First-principles data

| Crystal | Space group | System | Functional | Remark | Result | experiment |
|---|---|---|---|---|---|---|
| Li-Zr-Rh-Pb compound LiZrRhPb | F-43m, No. 216 | - | r²SCAN | - | formation energy -0.62 eV/atom | - |
| ferroelectric LiO3Ta | - | +1.6% biaxial strain in the (10-10) plane | PET-MAD-S 1.6 (machine-learned potential) | - | energy relative to the unstrained cell 4.660 meV/atom; mean in-plane stress, positive in tension 4.393 GPa | - |
| barium molybdenum oxide (BaMo2O4) | I41/amd, No. 141 | on the lattice of CaMo2O4 | rSCAN | - | calculated band gap 0.34 eV | - |
| tantalum zirconium molybdenum carbide (Ta2ZrMoC4) | Pmmm, No. 47 | - | PET-OMat-S (machine-learned potential) | - | formation energy -0.54 eV/atom | - |
| PSi | C2/m, No. 12 | - | HSE06+D3(BJ) | - | calculated smallest direct gap 1.302 eV | PSi (Cmc21): band gap = 1.71 eV |
| platinum zinc silicide (Pt2Zn2Si) | P-3m1, No. 164 | on the lattice of Pt2Zn2Ge | r²SCAN | - | resistivity times mean free path, ρλ (along c) 15.46 10⁻¹⁶ Ω m² | - |
| silver bismuth oxide (AgBiO2) | R-3m, No. 166 | - | GGA-PBEsol | - | formation energy -0.73 eV/atom | - |
| GeK2MgSe4 | I-42m, No. 121 | +3.6% biaxial strain in the (110) plane | r²SCAN | - | calculated smallest direct gap 2.334 eV | - |
| CN | Pnnm, No. 58 | +1% uniaxial strain along [010], other dimensions held | HSE06 | without LO-TO splitting | highest zone-center phonon frequency 1395 cm-1 | unstrained CN (Pbca): highest zone-centre phonon = 2340 cm⁻¹ (20 K, Raman spectroscopy) |
| barium indium oxide (Ba2In2O5) | Ima2, No. 46 | +1.2% uniaxial strain along [100] | GGA-PBEsol | doubtful | static dielectric constant 15.9 | - |
| Ag2CuNiTi2Zn2 | P-4m2, No. 115 | - | GGA-PBEsol | - | calculated band gap 0.00 eV | - |
| strontium aluminum oxide (Sr3AlO) | Pm-3m, No. 221 | - | SevenNet-l3i5 (machine-learned potential) | - | longitudinal speed of sound in a polycrystal 4.301 km/s; transverse speed of sound in a polycrystal 2.421 km/s; elastic Debye temperature 263.7 K | - |